Simulation summary

When MoNbS2Se2 (Amm2) is calculated with rVV10, the mean atomic volume is 20.7 Å^3/atom.

When orthorhombic Ag3Cu5 (Cmmm) is calculated with r²SCAN, the ΔHf is 0.12 eV per atom.

As measured, Zn0.75Mg0.25S (alloy, P63mc) has a band gap of 3.95 eV (film, 300 K, optical transmission). When tetragonal MgZn3S4 (P-4m2) is calculated with HSE06, the calculated E_gap is 3.59 eV.

When cubic Ag3AsSe4 (P-43m) is calculated with OFR2, the mean atomic volume is 25.5 Å^3/atom.

When tetragonal Ni2Cu2Al (I4/mmm) (biaxially strained by -2% in the (001) plane) is calculated with HSE06 (remark: doubtful: it relaxed to a cell whose proportions differ from the given one's by over 8%), the mean atomic volume is 11.5 Å^3/atom.

When triclinic AgPd3AuSn (P1) is calculated with PET-OMat-S (machine-learned potential), the ΔHf is -0.29 eV per atom.

We ran AM05 on cubic BeO2 (beryllium peroxide) (Pa-3) (biaxially strained by +2% in the (001) plane) and found that its mean atomic volume is 6.7 Å^3/atom.

We ran r²SCAN on Ag2CdHfS2Te2 (Fmm2) and found that its mean atomic volume is 28.7 Å^3/atom.